ordered Mg<sub>0.5</sub>Zn<sub>0.5</sub>Se (Pmn2<sub>1</sub>, #31), lithium substitutional on magnesium (Li<sub>Mg</sub>) by r2SCAN+rVV10, against HSE06's band edges => trap depth of the deepest defect level, relative to the nearest band edge 0.56 eV, dopant acceptor level above the VBM 0.56 eV
tetragonal GeS2 (I-42d), (112) surface by r2SCAN+rVV10 => E<sub>surf</sub> 0.59 J m⁻²
yttrium molybdenum oxide YMoO<sub>3</sub> (Pnma, #62), neutral molybdenum monovacancy (V<sub>Mo</sub>), Mo-rich regime by r2SCAN+U => energy of formation 2.72 eV
lanthanum cobalt germanide LaCoGe (P4/nmm, #129) by r²SCAN => mass density 7.08 g/cm^3, E<sub>coh</sub> 4.78 eV/atom, density of states at the Fermi level 0.435 per eV per atom
LaPt2Al2 (P4/nmm) by r²SCAN => cell volume per atom 19.5 Å3/atom
gallium tantalum vanadium fluoride Ga<sub>8</sub>Ta<sub>7</sub>VF<sub>48</sub> (P1, #1) by r²SCAN => cell volume per atom 16.9 Å3/atom
sodium nickel oxide NaNi<sub>3</sub>O<sub>4</sub> (P-1, #2) by r²SCAN => theoretical E<sub>g</sub> 0.00 eV
Sc<sub>7</sub>Y<sub>8</sub>SbO<sub>24</sub> (P-1, #2) by r2SCAN0 => cell volume per atom 12.4 Å3/atom
SnZn<sub>2</sub>GeAs<sub>4</sub> (I-4, #82) by r2SCAN+rVV10 => mass density 5.47 g/cm^3, E<sub>hull</sub> (compound itself excluded from the hull) 6 meV per atom, E<sub>coh</sub> 3.12 eV/atom
magnesium cadmium sulfide Mg<sub>2</sub>CdS<sub>3</sub> (Cc, #9) by r2SCAN+rVV10 => formation energy per atom -1.36 eV/atom
hafnium boride HfB (R-3m, #166) by r²SCAN => cell volume per atom 13.2 Å3/atom
magnesium cobalt silicide MgCoSi<sub>2</sub> (Cmcm, #63), (010) surface plane by r²SCAN (remark: on (010), N next to Mg, H to Si) => dissociation barrier of adsorbed NH<sub>3</sub> (r2SCAN) 0.98 eV, E<sub>TS</sub>(NH<sub>3</sub> dissociation, r²SCAN) -0.174 eV
Zn2Sn2As3P (C2) by r2SCAN+rVV10 => magnetic moment per atom 0.00 μB per atom
HgLi<sub>2</sub>SiSe<sub>4</sub> (I-42m, #121) by r2SCANh => formation energy per atom -0.87 eV/atom
SrLi<sub>2</sub>GeSe<sub>4</sub> (I-42m, #121) by HSE06+D3 => formation energy per atom -1.32 eV/atom
cesium thulium mercury sulfide CsTmHgS<sub>3</sub> (Cmcm, #63) by r2SCAN+rVV10 => ionisation energy of a hydrogen-like donor 45.13 meV, hydrogenic donor radius 13.2 Å, static relative permittivity ε<sub>r</sub> screening a point charge 12.5
Ge<sub>3</sub>Se<sub>2</sub>S (C2/m, #12) by r²SCAN => magnetic moment per atom 0.00 μB per atom
hafnium niobium antimonide HfNb<sub>4</sub>Sb<sub>4</sub> (I4/m, #87), (110) surface plane by r²SCAN => work function 4.20 eV
sodium iron oxide NaFeO<sub>2</sub> (P4<sub>1</sub>2<sub>1</sub>2, #92) by r2SCAN+U => magnetic moment per atom 0.00 μB per atom; vs lab value: NaFeO2 (R-3m): saturation moment per atom = 1.25 μB (in a saturating field, pulsed-field magnetization to 25 T)
Ti<sub>4</sub>NH (I4<sub>1</sub>md, #109) by r²SCAN => formation energy per atom -0.86 eV/atom
lanthanum tungsten nitride LaWN<sub>3</sub> (R3c, #161) by r²SCAN => theoretical E<sub>g</sub> 1.47 eV; vs lab value: band gap = 1.2 eV (powder)
thorium manganese silicide ThMn<sub>2</sub>Si<sub>2</sub> (I4/mmm, #139) by r²SCAN => mass density 7.48 g/cm^3, E<sub>hull</sub> (compound itself excluded from the hull) -98 meV per atom, E<sub>coh</sub> 4.98 eV/atom, density of states at the Fermi level 0.36 per eV per atom
Mg-Ag-Sn compound Mg<sub>3</sub>Ag<sub>4</sub>Sn (P4/mmm, #123) by r²SCAN => magnetic moment per atom 0.00 μB per atom
SnGa<sub>4</sub>Sb<sub>2</sub>Te (P-42m, #111) by HSE06+D3 => theoretical minimum vertical gap between the valence and conduction bands 0.69 eV, theoretical band gap with SOC 0.22 eV, mass density 5.66 g/cm^3, E<sub>hull</sub> (compound itself excluded from the hull) 36 meV per atom
LiTeBr4 (P-1), (011) surface by r2SCAN+rVV10 => E<sub>surf</sub> 0.11 J m⁻²
La-Ru-Ag compound La<sub>4</sub>RuAg (F-43m, #216) by r²SCAN => shear elastic modulus 9 GPa, modulus of elasticity 26 GPa
Sm2Te3 (Pnma) by r2SCAN+rVV10 (remark: 4f levels left out) => theoretical E<sub>g</sub> 0.14 eV; vs lab value: band gap = 0.7 eV
211 MAX phase AlV<sub>2</sub>C (10-10) by r²SCAN (remark: on (10−10), N next to V, H to Al and V) => r2SCAN final-state (FS) energy of NH<sub>3</sub> split into neighbouring adsorbates -1.00 eV
ZnIn2TeS3 (P3m1), (0001) surface by r2SCAN+rVV10 => E<sub>surf</sub> 0.21 J m⁻²
Na2MgBr2Cl2 (Cmmm) by r2SCAN+rVV10 => cell volume per atom 24.7 Å3/atom
potassium lead magnesium chloride K<sub>8</sub>Pb<sub>3</sub>MgCl<sub>16</sub> (C2/m, #12) by DD-r2SCANH with spin-orbit coupling => theoretical E<sub>g</sub> 5.69 eV
Zr-Co-Cu compound Zr<sub>4</sub>CoCu<sub>3</sub> (P4/mmm, #123) by r²SCAN => mass density 7.45 g/cm^3, E<sub>hull</sub> (compound itself excluded from the hull) 46 meV per atom, E<sub>coh</sub> 5.04 eV/atom, density of states at the Fermi level 0.71 per eV per atom